compound  space group  system  method  remark  net spin moment [Bohr magnetons per atom]  expt.
CoFe2O4  Fd-3m  under 20 GPa pressure  optB86b-vdW  -  0.71  CoFe2O4 (spinel, Fd-3m) at ambient pressure: saturation moment per atom 0.529 μB (0 K)
Mg4CuO5  R-3m  -  r²SCAN  -  0.10  -
CoRhAl2  P4/mmm  in the unit cell of CoNiAl2  AM05  -  0.04  -
Na3MnCPO7  P21/m  +1% uniaxial strain along [001]  GGA-PBEsol  -  0.38  -
NiMnSSe  R3m  -  PBE+rVV10L  -  0.00  -
FeZnO2  P-6m2  -  GGA-PBEsol  not the ground state  1.01  -
RbZnCrF6  Imma  -  PBE+U  -  0.33  -
CrI2  -  sheet  GGA-PBE  -  1.33  -
Mo6Co6C  Fd-3m  -  GGA-PBE  -  0.12  -
Mn3Ga  Pm  (001) plane strained biaxially by +0.75%  GGA-PBEsol  -  0.00  unstrained Mn3Ga (tetragonal D0_22, I4/mmm): saturation moment per atom 0.25 μB (approximate value)
IrCo  R-3m  +2.4% [0001] uniaxial strain  r²SCAN  -  0.00  -
MnBr2  C2/m  in the unit cell of MnCl2  HSEsol  -  0.00  -
C15 CeMg2  Fd-3m  -  GGA-PBEsol  -  0.35  -
rhombohedral BiFeO3  R3c  +1% [0001] uniaxial strain  HSE03  not the ground state  1.00  BiFeO3 (perovskite): saturation moment per atom 0.01 μB (in a saturating field, 5 K, weak ferromagnetism of canted antiferromagnet, epitaxial film, SQUID magnetometry)
Fe5B2Si  I4/mcm  -0.75% [001] uniaxial strain  RPBE  -  1.11  Fe5B2Si (I4/mcm): net moment 1.13 μB/atom (at 5 K, from the magnetisation in 5 T, on a polycrystal)
MoSn3S8  R-3m  -  r2SCAN+rVV10  -  0.17  -
Mn3Fe5  Im-3m  -  rSCAN  -  1.84  -
Mn2P2O7  C2/m  started as C2  LDA  not the ground state  0.91  -
CoAuAl  Pm  under 2.5 GPa pressure  LDA  -  0.24  -
Mn3Te4  R-3m  -  r2SCAN+rVV10  -  1.04  -
MnRu3  Cmmm  -  r²SCAN  -  1.45  -
SrRuO3  Imma  +0.75% biaxial strain in the (001) plane  GGA-PBE  -  0.39  unstrained SrRuO3 (orthorhombic distorted perovskite (GdFeO3 type), Pnma): saturation moment per atom 0.28 μB (high-field magnetization)
CoCrO4  Pnma  +1.5% [001]/[100] shear strain  GGA-PBEsol  -  0.13  -
TaCo  Pm-3m  -  r²SCAN  -  0.00  -